Simulation summary

PdSeS [#29], under biaxial strain of +1.6% in the (001) plane | rev-vdW-DF2 | lattice constant a: 5.864 Å | lattice constant b: 5.767 Å | density: 6.058 g/cm³ | mean distance to the nearest neighbour: 2.307 Å | shortest distance from Se to its first shell of neighbours: 2.269 Å | longest distance from Se to its first shell of neighbours: 2.497 Å
GeSe (germanium monoselenide) [#186], P = 2 GPa | DFT-r2SCAN | hole mass (harmonic mean over directions): 0.272 m_e
L10 NiFe [P4/mmm], at 10 GPa | DFT-PBEsol | net magnetic moment: 1.6 μB/atom; vs experiment: Fe0.5Ni0.5 (alloy, Fm-3m) at ambient pressure: saturation moment per atom = 1.65 μB (magnetisation)
CdZnS2 [P3m1], P3m1 order with 38% unlike pairs | DFT-PBE | formation energy: -0.7 eV/atom
Si2GeN4 [#11], under uniaxial strain of -2% in the [010] direction | GFN1-xTB (tight binding) | lowest optical phonon at the zone centre (negative if imaginary): 112.6 cm⁻¹
BaSrTi2O6 (BST50) [#99], under biaxial strain of +3% in the (001) plane | optB88-vdW | energy relative to the unstrained cell: 20.22 meV/atom | mean in-plane stress, positive in tension: 8.254 GPa
Sc3C2I [P-3m1], on the lattice of Y3C2I | DFT-r2SCAN | calculated smallest direct gap: 1.192 eV
PbSiBi2 [#160] | DFT-PBEsol | volume: 34 Å³/atom
Pd3Ni3GeSi2 [P-6] | PET-OMat-S (machine-learned potential) | volume: 13 Å³/atom
indium gallium aluminum arsenide (InGa2Al3As6) [#6] | DFT-r2SCAN | calculated smallest direct gap: 1.359 eV
tantalum niobium phosphide (TaNbP2) [#25], Pmm2 ordered phase, 12% dissimilar pairs | DFT-r2SCAN | formation energy: -1.1 eV/atom
WSe3 [P21/c] | PET-OMAD-S (machine-learned potential) | bulk modulus: 57 GPa
AlSnTe2 [P4/mmm] | DFT-PBEsol | lowest optical phonon at the zone centre (negative if imaginary): 45.20 cm⁻¹
cadmium zinc telluride (CdZnTe2) [#156] | PBE+D3(BJ) | calculated smallest direct gap: 0.794 eV
Mo2SeS3, freestanding sheet | DFT-PBE (remark: doubtful) | hole mass (harmonic mean over directions): 0.584 m_e
Pb4Sn2P2O13 [Imm2], on the lattice of Pb4Sn2Sb2O13 | DFT-PBE | calculated smallest direct gap: 0.841 eV
vanadium platinum telluride (VPtTe4) [#10], under biaxial strain of -1% in the (001) plane | PBE+D3(BJ) | longest distance from Te to its first shell of neighbours: 2.744 Å | strain normal to the (001) plane: 1.087 %
tantalum tin sulfide (Ta3SnS8) [#44] | PET-OMAD-S (machine-learned potential) (remark: doubtful: it includes the strain energy of another functional's geometry) | formation energy: -0.8 eV/atom
rock-salt yttrium arsenide | DFT-PBEsol | volume: 24 Å³/atom; vs experiment: volume = 24.21 Å³/atom (diffraction)
zinc-blende aluminium phosphide, uniaxial ε_[110] = +1.6%, ε_⊥ = 0 | DFT-r2SCAN | energy relative to the unstrained cell: 2.713 meV/atom | uniaxial stress, positive in tension: 2.614 GPa
tungsten zirconium titanium silicide (WZr2TiSi4) [#6] | DFT-PBE | mean distance from the W site to its 7 nearest neighbours: 2.629 Å
W2MoS3Se3, sheet | DFT-PBE | calculated band gap: 1.7 eV
lead tin tungsten oxide (Pb3Sn3WO12) [#146] | CHGNet 0.3.0 (machine-learned potential) | lowest optical phonon at the zone centre (negative if imaginary): 38.87 cm⁻¹
lead tin sulfide (PbSnS2) [#166] | PET-OMAD-S (machine-learned potential) (remark: without LO-TO splitting) | highest zone-center phonon frequency: 221 cm-1